Compound & Space group & System & Method & Volume [Å³ per atom] & experiment \\
\hline
corundum vanadium sesquioxide & - & -1% biaxial strain in the (10-10) plane & MACE-MPA-0 (machine-learned potential) & 10.6 & unstrained V2O3 (R-3c): volume = 9.86 Å³/atom (diffraction) \\
ScMgAl & Imma & - & MS2 & 20.3 & - \\
platinum(II) sulfide & P4_2/mmc, no. 131 & -1% uniaxial strain along [100] & CHGNet 0.3.0 (machine-learned potential) & 19.2 & unstrained PtS (P42/mmc): volume = 18.36 Å³/atom (diffraction) \\
Cs2AuI & P4/mmm, no. 123 & - & HSE06 & 46.2 & - \\
Au2GaAlO4 & P-6m2, no. 187 & - & vdW-DF-cx & 11.6 & - \\
Ba2AgSb & R3m, no. 160 & - & PET-OMat-S (machine-learned potential) & 45.6 & - \\
AgZnNO4 & I-4, no. 82 & - & HSE06 & 12.7 & - \\
V2Ir3Al & P4/mmm & - & mBEEF & 13.3 & - \\
Zr2SnPtS8 & P3m1 & - & rVV10 & 22.2 & - \\
LuSbO3 & R3m & - & r2SCAN & 16.8 & - \\
Ir6SiGe & I-42m, no. 121 & - & HSE06 & 13.8 & - \\
L12 Pt3Ag & Pm-3m & +1.6% uniaxial strain along [001] & LAK & 16.7 & unstrained Pt3Ag (Pm-3m): volume = 14.83 Å³/atom (diffraction) \\